Computed values

Q: What does PET-OMat-S+D3(BJ) (machine-learned potential) give for Na<sub>5</sub>LiSb<sub>2</sub> (P4/mmm)?
A: The average volume per atom is 24.0 Å^3/atom.

Task: estimate the PET-MAD-S 1.6 (machine-learned potential) result for La<sub>6</sub>As<sub>2</sub>SbBi<sub>3</sub> (C2/m) (at 1.5 GPa).
Answer: lowest zone-center optical phonon frequency (negative if imaginary) 45.65 cm^-1

Task: estimate the HSE06 result for CoAgTe<sub>4</sub> (P2/m).
Answer: density of states within about 0.2 eV of the Fermi energy 0.277 states/eV per atom, VRH shear modulus G 25.94 GPa, Young's modulus E in the Hill approximation 62.40 GPa, Voigt-Reuss-Hill Poisson ratio ν<sub>VRH</sub> 0.203, longitudinal wave velocity of the polycrystalline aggregate 3.095 km/s and speed of sound (shear waves, polycrystal) 1.890 km/s

Q: What does rVV10 give for AuTlBr<sub>4</sub> (C2/m)?
A: The calculated lowest direct band-gap energy E<sub>dir</sub> is 0.675 eV.

Q: What does r²SCAN give for Cd3ZnSTe3 (P3m1) (remark: without LO-TO splitting)?
A: The maximum zone-center phonon frequency (no LO-TO splitting) is 270 cm^-1.

Task: estimate the r2SCAN+D3(BJ) result for gahnite (ZnAl<sub>2</sub>O<sub>4</sub>) (-2.25% uniaxial strain along [111]).
Answer: static relative permittivity 8.3
In experiments on unstrained ZnAl2O4 (Fd-3m), the static permittivity is 8.5 (microwave dielectric measurement).

Q: What does CHGNet 0.3.0+D3(BJ) (machine-learned potential) give for CaNiF<sub>6</sub> (R-3)?
A: The average volume per atom is 12.6 Å^3/atom.

Task: estimate the HSE06 result for SnSiO<sub>4</sub> (Cmmm).
Answer: calculated band gap E<sub>g</sub> 4.23 eV